Calculated properties

cubic CdY [Pm-3m] by DFT (PBEsol) → density 6.651 g/cm³, mean distance to the nearest neighbour 3.196 Å, lattice constant a 3.691 Å, mean distance from the Cd site to its 8 nearest neighbours 3.196 Å; vs measured: a = 3.719 Å (CsCl type, 298 K)
monoclinic Sn4H8N2S2 [C2/c], -1% equibiaxial strain in (001) by rVV10 → electron effective mass 0.61 electron masses
ScMn2B6 [Immm], spins alternating (110) planes by DFT (PBEsol) → volume 8 Å³ per atom
monoclinic In3GaTeSe2S [P2/m] by HSE06+D3 → lattice constant a 6.901 Å, lattice constant b 3.979 Å, lattice constant c 17.21 Å, density 5.143 g/cm³, mean distance to the nearest neighbour 2.569 Å, β of the conventional cell 90.35 °
tetragonal HfZrIr2Co2In2 [P-4m2], -1.6% equibiaxial strain in (001) by DFT (PBEsol) → density of states within about 0.2 eV of the Fermi level 0.483 states/eV per atom, spin polarisation near the Fermi level 29.31 %, largest spin moment on one atom 0.898 μB, magnetocrystalline anisotropy (positive for an easy axis) -0.086 meV/atom, magnetocrystalline anisotropy per volume (positive for an easy axis) -0.873 MJ/m³, orbital moment of the most magnetic element 0.019 μB
hexagonal Ti4AuAsO2 [P-6m2] by PBEsol+U → density of states within about 0.2 eV of the Fermi level 0.457 states/eV per atom
rhombohedral FeMn2TiO6 [R3] by r2SCAN meta-GGA → magnetic moment 0.6 μB per atom
monoclinic C2H5O3Re [P2_1/c] by rVV10 (remark: doubtful) → electron effective mass 5.18 electron masses
monoclinic Cu2B2S2TeSe [C2] by MACE-MPA-0 (machine-learned potential) → formation energy -0.1 eV per atom
Sr4PdAg3 [R-3m] by r2SCAN meta-GGA → density 5.693 g/cm³, mean distance to the nearest neighbour 3.275 Å, lattice constant a 5.449 Å, lattice constant c 26.57 Å, mean distance from the Pd site to its 8 nearest neighbours 3.286 Å
orthorhombic ScCrO4 [Cmcm] by MACE-MPA-0 (machine-learned potential) → shear modulus (Hill average) 38.35 GPa, Young's modulus (Hill average) 100.1 GPa, energy relative to the I41/amd structure -3.54 meV/atom, Poisson's ratio (Hill average) 0.305, longitudinal speed of sound in a polycrystal 6.386 km/s, transverse speed of sound in a polycrystal 3.384 km/s
rhombohedral ZnMn2TiO6 [R3], -0.75% equibiaxial strain in (0001) by PET-OMat-S (machine-learned potential) → energy relative to the unstrained cell 1.264 meV/atom, mean in-plane stress, positive in tension -2.515 GPa
tetragonal CaCo2Sn7 [I4/mmm] by DFT (PBEsol) → density of states within about 0.2 eV of the Fermi level 0.460 states/eV per atom, shear modulus (Hill average) 30.11 GPa, Young's modulus (Hill average) 79.66 GPa, elastic constant C11 119.5 GPa, elastic constant C12 64.94 GPa, elastic constant C13 46.44 GPa
La2Rh2SiGeN2 [Imma], at 2.5 GPa by DFT (PBEsol) → density of states within about 0.4 eV of the Fermi level 0.371 states/eV per atom
cubic AgNaVF6 [F-43m] by PET-OMat-S (machine-learned potential) (remark: without LO-TO splitting) → highest zone-center phonon 562 cm⁻¹
orthorhombic V11Mo [Immm], uniaxial strain ∥ [010]: +1.5% by DFT (PBEsol) → computed band gap 0.0 eV
monoclinic Lu4Te3S4 [C2/m] by HSE06 hybrid DFT → computed band gap 2.1 eV
c-hafnium(IV) nitride, uniaxial strain ∥ [111]: +1.2% by HISS → computed smallest direct gap 2.444 eV, hole mass (harmonic mean over directions) 0.493 m_e, energy relative to the unstrained cell 1.416 meV/atom, uniaxial stress, positive in tension 3.462 GPa; vs measured: unstrained Hf3N4 (cubic (c-Hf3N4), I-43d): band gap 1.8 eV
orthorhombic CrRhNi2 [F222], +2.4% equibiaxial strain in (001) by DFT-LDA → density of states within about 0.4 eV of the Fermi level 1.393 states/eV per atom, largest spin moment on one atom 1.170 μB
trigonal Pd3SnSSe4 [P3m1] by DFT-LDA (remark: doubtful: it includes the strain energy of another functional's geometry) → formation energy -0.3 eV per atom
tetragonal NaLiRaSnTe4 [I-4] by DFT (PBEsol) → electron effective mass 0.50 electron masses
CoRu2Sb [Fm-3m] by HSE06 hybrid DFT → formation energy -0.3 eV per atom
tetragonal Co2FeB2 [P4/mbm], same cell size and shape as W2FeB2 by DFT (PBEsol) → magnetic moment 0.9 μB per atom
cubic GeF4 (germanium tetrafluoride) [I-43m] by r2SCAN+D3(BJ) (remark: doubtful: two programs disagree under rev-vdW-DF2) → volume 15 Å³ per atom; vs measured: volume 16.50 Å³/atom (diffraction)
monoclinic C8H6S2 [P2_1/c] by PBEsol+D3(BJ) → computed band gap 2.7 eV
triclinic Zr2Mo3WO16 [P1], +1% biaxial strain in (001), no Poisson relaxation by r2SCAN meta-GGA → electron effective mass 1.84 electron masses
YGe2 [C2/m] by r2SCAN meta-GGA → density 5.921 g/cm³, mean distance to the nearest neighbour 2.668 Å, lattice constant a 10.52 Å, lattice constant b 3.912 Å, lattice constant c 6.590 Å, β of the conventional cell 104.4 °
B-tantalum pentoxide, +2% equibiaxial strain in (100) by CHGNet 0.3.0 (machine-learned potential) → energy relative to the unstrained cell 6.236 meV/atom, mean in-plane stress, positive in tension 3.887 GPa
Pt3Ge [I4/mcm], at 3 GPa by r2SCAN meta-GGA (remark: doubtful: the average over energy may be far from the value at the Fermi level itself, and can even change the other way) → density of states within about 0.2 eV of the Fermi level 0.233 states/eV per atom
elpasolite Cs2NaSmCl6, under 6 GPa by PBEsol+SOC → largest spin moment on one atom 4.948 μB, largest orbital moment on one atom, in size 2.404 μB
rhombohedral Al4C3 [R-3m], +2.25% shear strain between [0001] and [11-20] by HSE06 hybrid DFT → computed smallest direct gap 2.900 eV, hole mass (harmonic mean over directions) 0.707 m_e, energy relative to the unstrained cell 2.099 meV/atom, shear stress 2.619 GPa
hexagonal Sr6Ca6SnSi5 [P-6] by HSE06 hybrid DFT → computed band gap 0.4 eV